DFT results

With DFT-r2SCAN, we obtain for Sn2SeTe in No. 26 an average volume per atom of 31.3 Å³ per atom.

Calculations on Al2RhNb in No. 123 with DFT-PBEsol yield an average volume per atom of 14.7 Å³ per atom.

With DFT-PBEsol, we obtain for GaFe3Ta2 in No. 194 an average volume per atom of 13.1 Å³ per atom.

With DFT-PBEsol, we obtain for YLaSb in No. 129 an average volume per atom of 30.0 Å³ per atom.

Calculations on BiGaIn6 in No. 123 with MACE-MPA-0 (machine-learned potential) yield an average volume per atom of 27.1 Å³ per atom.

With DFT-r2SCAN, we obtain for dimagnesium silicide in No. 225 an average volume per atom of 21.1 Å³ per atom. Experimentally, it has a volume of 21.22 Å³/atom (diffraction).

With DFT-HSE06, we obtain for MgCd2ZnTe4 in P-42m an average volume per atom of 33.2 Å³ per atom.

Calculations on Ca2HFBr2 in P-4m2 with SevenNet-0+D3(BJ) (machine-learned potential) yield an average volume per atom of 19.3 Å³ per atom.

Calculations on AlScCl6 in No. 146 with PET-OMat-S+D3(BJ) (machine-learned potential) yield an average volume per atom of 24.0 Å³ per atom.

With rev-vdW-DF2, we obtain for Ga8SeS7 in Cm an average volume per atom of 22.2 Å³ per atom.

With DFT-PBEsol, we obtain for Sr2Ba2S3O in No. 139 an average volume per atom of 27.0 Å³ per atom.

With rVV10, we obtain for GaSI in No. 31 an average volume per atom of 29.6 Å³ per atom.

Calculations on Pt4BaSi4 in No. 87 with DFT-r2SCAN yield an average volume per atom of 18.5 Å³ per atom.

Calculations on CrNb4N5 in No. 87 with DFT-PBEsol yield an average volume per atom of 10.2 Å³ per atom.

Calculations on PtNi3O8 in No. 164 with rev-vdW-DF2 yield an average volume per atom of 10.4 Å³ per atom.

Calculations on PoGa2Se4 in I4/m with DFT-HSE06 yield an average volume per atom of 28.0 Å³ per atom.